Simulation summary

| formula | space group | system | measured | functional | volume [Å³/atom] |
|---|---|---|---|---|---|
| tetragonal Ca$_{2}$B$_{2}$SiO$_{7}$ | P$\bar{4}$2$_{1}$m, no. 113 | +1% uniaxial strain along [100] | unstrained Ca2B2SiO7 (P-421m): volume 10.19 Å³/atom (diffraction) | DFT (r2SCAN) | 10.2 |
| TiAl3-type Pd$_{3}$In | I4/mmm, no. 139 | +1.5% uniaxial strain along [100] | - | DFT-PBEsol | 15.7 |